Simulation summary

Hf2MnIn (space group P4/mmm) by DFT-PBEsol (remark: without LO-TO splitting) -> highest zone-center phonon frequency 196 cm-1
trigonal Mo2 S5 Te1 W1 (space group P3m1) by rev-vdW-DF2 -> formation energy -0.8 eV/atom
tetragonal ordered ZrGe0.5Si0.5O4 (space group I-4) by DFT-PBEsol -> calculated band gap 4.1 eV
trigonal Au2 Co1 Cu1 Sn4 (space group P3m1) by AM05 -> calculated band gap 0.0 eV
monoclinic C2H2N6O4 (space group P2_1/c), at 3 GPa by rVV10 -> volume 10 Å³/atom; vs observed: C2H2N6O4 (P21/c) at ambient pressure: volume 11.47 Å³/atom (293 K, diffraction)
orthorhombic Bi1 In4 (space group Cmce) by TM (remark: doubtful: it includes the strain energy of another functional's geometry) -> energy relative to the C2/m structure 78.90 meV/atom
tetragonal scheelite BiVO4, -1% [001] uniaxial strain by hybrid DFT (HSE06) -> mean electron effective mass 1.08 m_e
tetragonal Fe1 Ta1 Ti2 (space group P4/mmm) by hybrid DFT (HSE06) -> calculated band gap 0.0 eV
TaNbCo3Ni3 (space group Amm2) by DFT (LDA) -> calculated band gap 0.0 eV
2H delafossite CuGaO2, -1% [0001] uniaxial strain by DFT-PBEsol -> mean transverse strain 0.337 %
tetragonal Ba2 Ge4 Ni1 Pt1 Ru2 (space group P-4m2), biaxially strained by +2.25% in the (001) plane by DFT (r2SCAN) -> strain normal to the (001) plane -3.472 %
tetragonal Ge1 Mn1 Sc1 (space group I4/mmm) by SevenNet-l3i5 (machine-learned potential) -> bulk modulus 112 GPa
rhombohedral Ag1 Bi1 Te2 (space group R-3m), initial space group P-3m1 by DFT-PBEsol -> volume 28 Å³/atom; vs observed: Ag1 Bi1 Te2 (P-3m1): volume 29.89 Å³/atom (diffraction)
orthorhombic Al4 As4 In1 N1 (space group Imm2), lattice fixed to that of GaAl4NAs4 by DFT-PBEsol -> calculated band gap 0.3 eV
Fe2PtPd4Ni5 (space group Pm), +2.25% biaxial strain in the (001) plane by LDA (VWN) -> density of states within about 0.4 eV of the Fermi level 1.127 states/eV per atom, spin polarisation near the Fermi level -45.81 %, largest spin moment on one atom 3.008 μB
Ba2SrY3Ag3Sn3 (space group Imm2), +2% biaxial strain in the (100) plane by r²SCAN+rVV10 -> volume 30 Å³/atom
monoclinic In1 N4 Sc2 Y1 (space group Cm) by mBJ -> calculated smallest direct gap 2.220 eV
TiMnPd6 (space group P4/mmm), at 10 GPa by OFR2 -> net magnetic moment 0.5 μB/atom
tetragonal Cl4 Np1 (space group I4_1/amd) by sX-LDA -> largest spin moment on one atom 3.339 μB
FePt2Zn (space group P4/mmm), +1.2% biaxial strain in the (001) plane by BLYP -> net magnetic moment 0.9 μB/atom
triclinic C13H6S12 (space group P-1), at 0.5 GPa by r²SCAN+D3(BJ) -> volume 14 Å³/atom; vs observed: C13H6S12 (P-1) at ambient pressure: volume 15.35 Å³/atom (150 K, diffraction)
trigonal S6 Ti2 W1 (space group P-31m) by DFT-PBEsol -> net magnetic moment 0.1 μB/atom
hexagonal B2 Ir3 U1 (space group P6/mmm), +1.5% [0001] uniaxial strain by DFT (r2SCAN) (remark: doubtful; without LO-TO splitting) -> highest zone-center phonon frequency 606 cm-1
rhombohedral Br1 Cd1 P1 Sr1 (space group R3m) by DSH -> calculated band gap 2.3 eV